cubic ZnCdNi₄O₈ (No. 216)
functional: revPBE
net moment: 0.28 μB per atom

orthorhombic CdVO₃ (No. 63), initial space group Cmc21
functional: revTPSS
net moment: 0.20 μB per atom
expt.: CdVO3 (Pnma): net moment 0.2 μB/atom (roughly, at 2 K, by SQUID magnetometry, on a polycrystal)